crystal	symmetry	case	method	remark	result	experiment
LaMnGe	No. 59	spins up-down-up-down	HISS	-	maximum local spin moment 4.051 Bohr magnetons	LaMnGe (P4/nmm): ordered moment = 2.41 μB (for Mn, 280 K, neutron powder diffraction)
K2CuC2O6	No. 43	-	DFT-HSE06	-	maximum local spin moment 0.752 Bohr magnetons	-
UPt	No. 63	-	DFT-PBEsol	doubtful: a label or description may not fit the structure that was computed	maximum local spin moment 0.760 Bohr magnetons	-
La6IrO12	R-3	-	WC	-	maximum local spin moment 1.376 Bohr magnetons	-
MgMnF6	No. 225	spins 90° spiral	PBEsol+U	-	maximum local spin moment 2.867 Bohr magnetons; relative total energy (ferromagnetic start = 0) 1.965 meV per Mn atom	-
CuMnO2	No. 2	-	LDA+U	-	maximum local spin moment 3.667 Bohr magnetons	ordered moment = 3.05 μB (triclinic, magnetically ordered, powder, for Mn, earlier neutron diffraction)
TbOF	Cmme	-	DFT-r2SCAN	doubtful: the cell isn't fully relaxed	maximum local spin moment 5.827 Bohr magnetons	-
C6H15Cl3CuN2O	No. 33	-	optB88-vdW+U	-	maximum local spin moment 0.604 Bohr magnetons	-
CrSn2	P6222	-	DFT-HSE06	-	maximum local spin moment 3.985 Bohr magnetons	-
NiTa2Cl12	No. 2	-3.6% uniaxial strain along [100]	r2SCAN+rVV10	-	maximum local spin moment 1.602 Bohr magnetons; energy difference ΔE with respect to the unstrained lattice 4.659 meV atom⁻¹; uniaxial stress (+ tensile, − compressive) -1.817 GPa	-
CeBr3	P63/m	-	DFT-HSE06	-	maximum local spin moment 0.982 Bohr magnetons	-
KAgCrO3	No. 63	-	DFT-r2SCAN	-	maximum local spin moment 2.080 Bohr magnetons	-